DFT results

rock salt TiN(001) surface, thickness t = 6.3 Å
functional: r²SCAN
density of states N(E) averaged over approximately E_F ± 0.2 eV: 0.372 states/eV per atom

orthorhombic iridium tungsten oxide (IrWO₅) (Amm2), (010) face, thickness t = 7.8 Å
functional: GGA-PBE
density of states N(E) averaged over approximately E_F ± 0.2 eV: 0.361 states/eV per atom

tetragonal intermetallic FeCu (P4/mmm)
functional: LDA (VWN)
density of states N(E) averaged over approximately E_F ± 0.2 eV: 1.032 states/eV per atom
mean Fermi velocity ⟨v_F⟩: 3.465 10⁵ m/s
spin polarisation near the Fermi level: -56.31 %
max. atomic spin moment m_s: 2.341 Bohr magnetons
experiment: Fe0.5Cu0.5 (alloy, Fm-3m): ordered moment = 2.35 μB (for Fe, low-temperature saturation magnetization)

WGeSi (I4mm), (110) surface, 9.2 Å film
functional: GGA-PBE
density of states N(E) averaged over approximately E_F ± 0.2 eV: 0.590 states/eV per atom

Zr3TiN2 (Amm2), (010) surface, 11.5 Å film
functional: GGA-PBE
density of states N(E) averaged over approximately E_F ± 0.2 eV: 0.843 states/eV per atom

rhombohedral intermetallic Li₄Ag₂InBi(112̄0) surface (R3m), thickness t = 9.3 Å
functional: RPBE
density of states N(E) averaged over approximately E_F ± 0.2 eV: 0.348 states/eV per atom

orthorhombic PbSiGe₂(100) surface (Pmn2₁), thickness t = 6.3 Å
functional: GGA-PBE
remark: doubtful
density of states N(E) averaged over approximately E_F ± 0.2 eV: 0.244 states/eV per atom

orthorhombic ordered PtGe₀.₅Si₀.₅ (Pmn2₁)
functional: PW91
density of states N(E) averaged over approximately E_F ± 0.2 eV: 0.233 states/eV per atom

trigonal platinum palladium nickel silicide (PtPdNi₂Si₂) (P3m1)
functional: r²SCAN
density of states N(E) averaged over approximately E_F ± 0.2 eV: 0.380 states/eV per atom

CoCu (P-6m2), (11-20) surface, 4.9 Å film
functional: GGA-PBEsol
density of states N(E) averaged over approximately E_F ± 0.2 eV: 1.140 states/eV per atom
spin polarisation near the Fermi level: -62.81 %
max. atomic spin moment m_s: 1.837 Bohr magnetons

cubic intermetallic Sc₂ZnAl(110) surface (Fm3̄m), thickness t = 9.4 Å
functional: DFT-LDA
remark: doubtful
density of states N(E) averaged over approximately E_F ± 0.2 eV: 0.917 states/eV per atom

rhombohedral intermetallic Fe₄Co (R3̄m)
functional: GGA-PBEsol
density of states N(E) averaged over approximately E_F ± 0.2 eV: 0.567 states/eV per atom
spin polarisation near the Fermi level: 1.50 %
max. atomic spin moment m_s: 2.608 Bohr magnetons

trigonal HfSTe (P3m1)
functional: rev-vdW-DF2
density of states N(E) averaged over approximately E_F ± 0.2 eV: 0.133 states/eV per atom

titanium iridium oxide (TiIrO₄), (100)-oriented film, ~10 Å thick ({110} of the parent tetragonal lattice), outermost O replaced by S
functional: vdW-DF-C09
density of states N(E) averaged over approximately E_F ± 0.2 eV: 0.611 states/eV per atom

orthorhombic ordered W₀.₅Mo₀.₅N(100) surface (Imm2), thickness t = 7.2 Å
functional: GGA-PBE
density of states N(E) averaged over approximately E_F ± 0.2 eV: 0.647 states/eV per atom

orthorhombic cerium lanthanum telluride (CeLaTe₆) (Amm2)
functional: PBE+D3
remark: doubtful
density of states N(E) averaged over approximately E_F ± 0.2 eV: 0.750 states/eV per atom
spin polarisation near the Fermi level: 64.67 %

delafossite PdCoO₂(112̄0) surface, thickness t = 8.4 Å
functional: GGA-PBEsol
density of states N(E) averaged over approximately E_F ± 0.2 eV: 0.504 states/eV per atom

orthorhombic ordered TiGa₀.₅Al₀.₅(110) surface (Pmmm), thickness t = 4.6 Å
functional: vdW-DF-cx
density of states N(E) averaged over approximately E_F ± 0.2 eV: 1.596 states/eV per atom

orthorhombic hafnium niobium titanium carbide (Hf₂NbTi₂C₅) (Imm2), (010) face, thickness t = 4.5 Å
functional: GGA-PBEsol
remark: doubtful
density of states N(E) averaged over approximately E_F ± 0.2 eV: 0.320 states/eV per atom

α-Ga
functional: r²SCAN+D3(BJ)
density of states N(E) averaged over approximately E_F ± 0.2 eV: 0.183 states/eV per atom

cubic Mo (Im3̄m)
functional: r²SCAN
density of states N(E) averaged over approximately E_F ± 0.2 eV: 0.566 states/eV per atom
mean Fermi velocity ⟨v_F⟩: 8.292 10⁵ m/s

orthorhombic titanium selenide (TiSe) (Pnma), (001) face, thickness t = 12.5 Å
functional: DFT-LDA
density of states N(E) averaged over approximately E_F ± 0.2 eV: 1.208 states/eV per atom

MgYGa (P-62m), (10-10) surface, 18.5 Å film
functional: GGA-PBEsol
density of states N(E) averaged over approximately E_F ± 0.2 eV: 0.497 states/eV per atom

palladosilicide (Pd₂Si), (101̄0) face, thickness t = 5.6 Å
functional: GGA-PBEsol
density of states N(E) averaged over approximately E_F ± 0.2 eV: 0.288 states/eV per atom

bcc Fe (Im-3m), (111) surface, 4.9 Å film
functional: PW91
density of states N(E) averaged over approximately E_F ± 0.2 eV: 0.951 states/eV per atom
spin polarisation near the Fermi level: -67.54 %
max. atomic spin moment m_s: 3.057 Bohr magnetons

PtNiGa2 (P4/mmm), (110) surface, 8.5 Å film
functional: GGA-PBEsol
remark: doubtful
density of states N(E) averaged over approximately E_F ± 0.2 eV: 0.498 states/eV per atom

tetragonal strontium palladium arsenide (SrPd₂As₂) (I4/mmm), (100) face, thickness t = 6.5 Å
functional: r²SCAN
density of states N(E) averaged over approximately E_F ± 0.2 eV: 0.446 states/eV per atom

monoclinic rubidium iron sulfide (RbFeS₂) (C2/c), (001) face, thickness t = 7.2 Å
functional: r²SCAN
density of states N(E) averaged over approximately E_F ± 0.2 eV: 0.355 states/eV per atom
spin polarisation near the Fermi level: 81.69 %
max. atomic spin moment m_s: 2.864 Bohr magnetons

Pt2Mo-type VNi₂
functional: GGA-PBEsol
density of states N(E) averaged over approximately E_F ± 0.2 eV: 0.852 states/eV per atom
mean Fermi velocity ⟨v_F⟩: 3.502 10⁵ m/s

rhombohedral CdSiSeTe₂ (R3m), freestanding sheet, 1 monolayer
functional: DFT-LDA
density of states N(E) averaged over approximately E_F ± 0.2 eV: 0.341 states/eV per atom

cubic intermetallic TaWMo₂ (Fm3̄m)
functional: GGA-PBE
density of states N(E) averaged over approximately E_F ± 0.2 eV: 0.466 states/eV per atom
mean Fermi velocity ⟨v_F⟩: 7.123 10⁵ m/s
arithmetic mean of the Voigt and Reuss shear moduli: 116.4 GPa
Hill-averaged Young's modulus: 303.2 GPa
C11: 450.1 GPa
C12: 159.1 GPa

tetragonal niobium manganese nitride (NbMnN) (I4₁md), (110) face, thickness t = 6.0 Å
functional: GGA-PBE
density of states N(E) averaged over approximately E_F ± 0.2 eV: 0.695 states/eV per atom
spin polarisation near the Fermi level: -22.80 %